Compound & Symmetry & Case & Theory & Remark & Result & experiment \\
\hline
Pt2 S1 Se2 Te1 & Pm & - & r2SCAN & - & average DOS within approximately ±0.4 eV of the Fermi level 0.234 states/eV per atom & - \\
Fe8 Ga1 Sc3 & R3m & Pt-on-Fe substitution (site 2 of 4), 4.17% Pt & PBEsol & - & average DOS within approximately ±0.4 eV of the Fermi level 0.854 states/eV per atom; DOS spin polarization near EF -9.65 %; total magnetization of the cell 33.08 μ_B; largest local magnetic moment (spin contribution) 1.741 μ_B & - \\
Cd2 Hg3 S1 Te4 & Cm & (010) slab, 4.5 Å film & PBEsol & - & IP 5.25 eV & - \\
BaZn & P63/mmc & - & BEEF-vdW & doubtful: it includes the strain energy of another functional's geometry & E_form -0.21 eV per atom & - \\
I4 Ti1 Zr1 & Cm & 2D form, 1 layer & r2SCAN+D3(BJ) & - & E_form -1.11 eV per atom & - \\
Fe1 Ni1 Se4 & P2_1/c & (010) slab, 11.6 Å film & PBEsol & - & net magnetic moment μ 0.00 μB per atom & - \\
TlInF3 & C2/m & (010) surface, 4.4 Å film & HSE06 & doubtful: it includes the strain energy of another functional's geometry & surface energy per unit area 0.19 J/m² & - \\
Ga2 In1 Te4 & I-42m & (101) slab, 16.3 Å film & r2SCAN & - & average nearest-neighbor distance 2.665 angstrom; film thickness measured between the outermost atomic centers 15.23 angstrom; shortest interatomic distance 2.612 angstrom & - \\
L12 AuCu3 & Pm-3m & Co-on-Au substitution, 1 in 8 & r2SCAN+rVV10 & - & average DOS within approximately ±0.4 eV of the Fermi level 0.285 states/eV per atom; DOS spin polarization near EF -1.07 %; largest local magnetic moment (spin contribution) 1.923 μ_B & - \\
Sr3Pd6Bi2Sb & P-3m1 & neutral Sb-on-Bi antisite, 36-atom cell, from the pure elements & MACE-MPA-0 (machine-learned potential) & - & defect formation enthalpy ΔHf -0.32 eV & - \\
Cr1 Mn4 Nb5 & P4/mmm & - & PBEsol & - & average DOS within approximately ±0.2 eV of the Fermi level 0.612 states/eV per atom; DOS spin polarization near EF -7.83 %; VRH shear modulus G 80.34 GPa; VRH Young's modulus 216.2 GPa; elastic modulus C11 424.3 GPa; elastic modulus C12 141.8 GPa & - \\
Al1 Mo5 Pt1 Ti1 & Pmm2 & - & PBEsol & - & volume per atom 15.1 A^3/atom & - \\
Fe1 Mn1 Si2 Y1 & I-4m2 & (100) slab, 3.8 Å film & HSE06 & doubtful: it includes the strain energy of another functional's geometry & surface energy per unit area 1.63 J/m² & - \\
Ru1 Zr4 & I4/m & - & rev-vdW-DF2 & - & average DOS within approximately ±0.2 eV of the Fermi level 1.140 states/eV per atom & - \\
Fe3 Ni2 Pt1 & Cmmm & - & PBEsol & - & average DOS within approximately ±0.2 eV of the Fermi level 0.625 states/eV per atom; DOS spin polarization near EF -39.29 %; largest local magnetic moment (spin contribution) 2.696 μ_B & - \\
Al2 Ga4 P1 Sb5 & R3 & - & HSE06 & - & ρ 4.909 g/cm3; average nearest-neighbor distance 2.543 angstrom; a-axis lattice constant 7.363 angstrom; c 21.02 angstrom; mean Sb–neighbor distance (4 nearest neighbors) 2.653 angstrom & - \\
Fe1 Rh1 Ti4 & P4/mmm & (101) slab, 5.7 Å film & HSE06 & - & average DOS within approximately ±0.2 eV of the Fermi level 0.641 states/eV per atom & - \\
Rb2NiCl5 & I4mm & (100) surface, 14.1 Å film & r2SCAN+rVV10 & - & surface energy per unit area 0.23 J/m² & - \\
Cd1 Pb3 Te4 & R-3m & (11-20) slab, 6.7 Å film & r2SCAN & - & average nearest-neighbor distance 2.942 angstrom; film thickness measured between the outermost atomic centers 4.615 angstrom; shortest interatomic distance 2.711 angstrom & - \\
Bi2 Sb1 Sr4 & I-42d & - & LDA & - & average DOS within approximately ±0.4 eV of the Fermi level 0.754 states/eV per atom & - \\
Al1 Ca1 Cu2 & R3m & (11-20) slab, 4.2 Å film & SevenNet-0 (machine-learned potential) & - & surface energy per unit area 0.94 J/m² & - \\
CaAu4Ag2 & I4/mmm & - & r2SCAN-L & - & average DOS within approximately ±0.2 eV of the Fermi level 0.316 states/eV per atom & - \\
CaCu2Ge & P63/mmc & neutral Cu interstitial, 32-atom cell, from the pure elements & PBEsol & - & defect formation enthalpy ΔHf 0.34 eV & - \\
Ag2 Pd1 Sc3 & P4/mmm & - & AM05 & - & average DOS within approximately ±0.4 eV of the Fermi level 0.933 states/eV per atom & - \\
Ag2CdSiS4 & Pmn21 & Co substituting for Cd, 1 in 4 & HISS & - & computed largest spacing between adjacent energy levels near the Fermi level 2.809 eV; computed HOMO-LUMO gap 2.809 eV; total magnetization of the cell 3 μ_B; largest local magnetic moment (spin contribution) 2.654 μ_B & undoped Ag2CdSiS4 (Pmn21): band gap 2.56 eV (powder, diffuse reflectance) \\
Ag4 Ba3 In2 & C2/m & - & r2SCAN & - & volume per atom 30.7 A^3/atom & - \\
Mo1 Ta2 W4 & Cm & - & PET-OMat-S (machine-learned potential) & - & bulk modulus 258 GPa & - \\
scandium monogermanide (ScGe) & Pnma & - & r2SCAN & - & a-axis lattice constant 7.484 angstrom; lattice constant b 3.750 angstrom; c 5.426 angstrom & - \\
Al4 As1 Ga2 Sb5 & C2 & neutral Sb on the Al site (next to 4 Sb), 36-atom cell, from the pure elements & mBEEF & doubtful: it includes the strain energy of another functional's geometry & defect formation enthalpy ΔHf 2.17 eV & - \\
Mg1 Ni1 Sc1 & P4/mmm & (110) slab, 4.5 Å film & SevenNet-0 (machine-learned potential) & - & surface energy per unit area 0.99 J/m² & - \\
Cd1 Cs4 Pb2 Zn1 & C2/m & Au-on-Cd substitution, 1 in 4 & r2SCAN+rVV10 & - & total magnetization of the cell 1 μ_B; largest local magnetic moment (spin contribution) 0.087 μ_B & - \\
C1 S1 Sc1 Y1 & P6_3mc & (11-20) slab, 7.1 Å film & PBEsol & - & IP 3.59 eV & - \\